Computed values

We ran PBEsol+SOC on MnCo2Sn (Fm-3m) (+3% biaxial strain in the (001) plane, other dimensions held) and found that its net magnetic moment μ is 1.3 μ_B/atom. Measurements on unstrained MnCo2Sn (Fm-3m) find a saturation moment per atom of 1.27 μB (saturation magnetisation).